{"compound": "LaCoIr", "space_group": "Imma, #74", "method": "HSE", "average volume per atom [Å³ per atom]": 17.2}
{"compound": "sodium yttrium chloride (Na₃YCl₆)", "space_group": "R3̄, #148", "method": "GGA-PBEsol", "average volume per atom [Å³ per atom]": 26.2, "measured": "Na3YCl6 (P21/c): volume 25.23 Å³/atom (293 K, diffraction)"}
{"compound": "Ba3MoO6", "space_group": "C2/m", "method": "r2SCAN+D3(BJ)", "average volume per atom [Å³ per atom]": 16.7}
{"compound": "NbSiSb", "space_group": "P4/nmm", "method": "PET-MAD-S 1.6 (machine-learned potential)", "average volume per atom [Å³ per atom]": 18.3}
{"compound": "gallium niobate (GaNbO₄)", "space_group": "Pnc2, #30", "method": "SevenNet-l3i5 (machine-learned potential)", "average volume per atom [Å³ per atom]": 11.1, "measured": "GaNbO4 (C2): volume 12.59 Å³/atom (diffraction)"}
{"compound": "CsRb₂Cr₃Se₆", "space_group": "Cm, #8", "method": "DFT-LDA", "average volume per atom [Å³ per atom]": 23.7}
{"compound": "ordered CdS₀.₂Se₀.₄Te₀.₄", "space_group": "Cm, #8", "method": "PET-MAD-S 1.6 (machine-learned potential)", "average volume per atom [Å³ per atom]": 30.5}
{"compound": "PtPd₂Ge₄", "space_group": "R3̄m, #166", "method": "GGA-PBEsol", "average volume per atom [Å³ per atom]": 17.3}
{"compound": "CrNi₅C₂N₂", "space_group": "Cm, #8", "method": "SevenNet-0 (machine-learned potential)", "remark": "doubtful: it relaxed to a cell whose proportions differ from the given one's by over 8%", "average volume per atom [Å³ per atom]": 9.4}
{"compound": "Ta3NbAs2P2", "space_group": "Cm", "method": "r²SCAN", "average volume per atom [Å³ per atom]": 16.6}
{"compound": "ordered Cs₀.₅Rb₀.₂₅K₀.₂₅CdSb", "space_group": "C2/m, #12", "method": "PET-MAD-S 1.6 (machine-learned potential)", "average volume per atom [Å³ per atom]": 38.3}
{"compound": "Y4CuAg3Se8", "space_group": "P3m1", "method": "GGA-PBEsol", "average volume per atom [Å³ per atom]": 24.5}
{"compound": "ZnAg₂SiS₄", "space_group": "Fmm2, #42", "method": "GGA-PBEsol", "average volume per atom [Å³ per atom]": 20.2}
{"compound": "Ru4Rh3", "space_group": "P63/m", "method": "PET-OMat-S (machine-learned potential)", "average volume per atom [Å³ per atom]": 13.9}
{"compound": "Sc₈P₂As₂BiSb₃", "space_group": "C2/m, #12", "method": "r²SCAN", "average volume per atom [Å³ per atom]": 22.7}
{"compound": "CsNaLi4Bi2", "space_group": "P3m1", "method": "GGA-PBEsol", "average volume per atom [Å³ per atom]": 30.5}
{"compound": "Y₂NbVO₈", "space_group": "I4̄m2, #119", "method": "GGA-PBEsol", "average volume per atom [Å³ per atom]": 13.8}
{"compound": "disilicon carbide (Si₂C)", "space_group": "I4̄m2, #119", "method": "GGA-PBEsol", "average volume per atom [Å³ per atom]": 12.9}
{"compound": "ordered Pd₅SnTe₁.₅Se₀.₅", "space_group": "Amm2, #38", "method": "rev-vdW-DF2", "average volume per atom [Å³ per atom]": 19.5}
{"compound": "paramontroseite vanadium dioxide", "method": "GGA-PBEsol", "average volume per atom [Å³ per atom]": 10.4, "measured": "volume 11.21 Å³/atom (diffraction)"}
{"compound": "ordered ZnSe₀.₁₂₅Te₀.₈₇₅", "space_group": "Pmm2, #25", "method": "Stillinger-Weber (force field)", "average volume per atom [Å³ per atom]": 27.6}
{"compound": "MgAu7Al2", "space_group": "I4/mmm", "method": "PET-MAD-S 1.6 (machine-learned potential)", "average volume per atom [Å³ per atom]": 18.2}
{"compound": "ordered Mg₀.₂₅Cd₀.₅Zn₀.₂₅S", "space_group": "P4̄2m, #111", "method": "HSE", "average volume per atom [Å³ per atom]": 23.3}
{"compound": "YAl", "space_group": "Pm3̄m, #221", "method": "r²SCAN", "average volume per atom [Å³ per atom]": 23.4}